Calculated properties

| crystal | symmetry | functional | result | experimental value |
|---|---|---|---|---|
| trigonal Ni11Mg | P-3m1 | r²SCAN | magnetic moment 0.60 μB/atom | - |
| tetragonal Pt13Pd2U2Th3 | P4/mmm | the Hubbard-I limit (on PBEsol, with multiplets scaled as the lanthanides' are) | f ion's valence in the Hubbard-I limit 4; energy to bring an electron from the filled bands into the f shell, in the Hubbard-I limit 0.3 eV | - |
| cubic ScKRb2F6 | - | DD-r²SCANH with spin-orbit coupling | computed band gap 12.25 eV | - |
| rhombohedral FeMn3Ge4 | R3 | PBE | magnetic moment 0.90 μB/atom | - |
| orthorhombic GaY | Cmcm | PBE | bulk modulus 67 GPa | - |
| rhombohedral LiMn2O4 (lithium manganate) | R-3m | r²SCAN+U | formation energy -2.03 eV/atom | LiMn2O4 (Fd-3m): formation enthalpy -1381 kJ/mol (298 K) |
| tetragonal Mg2Cs3Cl7 | I4/mmm | HSE06 | volume 29.7 Å³/atom | volume 27.95 Å³/atom (diffraction) |
| rhombohedral Be2EuLi2Ge2 | R-3m | r²SCAN+rVV10 | mean linear thermal expansion at 300 K in the full quasi-harmonic approximation by r2SCAN 15.6 10⁻⁶/K; share of the positive part of the expansion at 300 K that modes with a negative Grüneisen parameter cancel, by r2SCAN 1 % | - |
| trigonal Pd9RuMn2 | P-3m1 | r²SCAN | largest atomic moment 4.22 μB; magnetisation 0.89 T; size of the spin polarisation at Fermi level 52 %; lead of parallel spins over the best other order 43 meV per magnetic atom | - |
| tetragonal RbBF4 (rubidium tetrafluoroborate) | I4_1/amd | HSE06 | computed least direct gap 10.23 eV | - |
| cubic Co4Mn3Ti | Im-3m | r²SCAN | density 7.77 g/cm³; cohesive energy 4.44 eV/atom; states at Fermi level 0.48 per eV per atom | - |
| Ca4La2SiTe5 | P-3m1 | r²SCAN+rVV10 | volume 32.2 Å³/atom | - |